{"formula": "rock-salt europium(II) oxide", "observed": "volume 17.01 Å³/atom (diffraction)", "xc": "DFT-r2SCAN", "volume [Å³/atom]": 16.1}
{"formula": "ZnTl2O2Cl4", "sg": "C2/m, no. 12", "xc": "r2SCAN+rVV10", "volume [Å³/atom]": 20.2}
{"formula": "Zr2AsTe2", "sg": "R-3m", "xc": "r2SCAN+rVV10", "volume [Å³/atom]": 26.2}
{"formula": "Na16W5Mo3O32", "sg": "Cmm2", "xc": "DFT-r2SCAN", "volume [Å³/atom]": 13.4}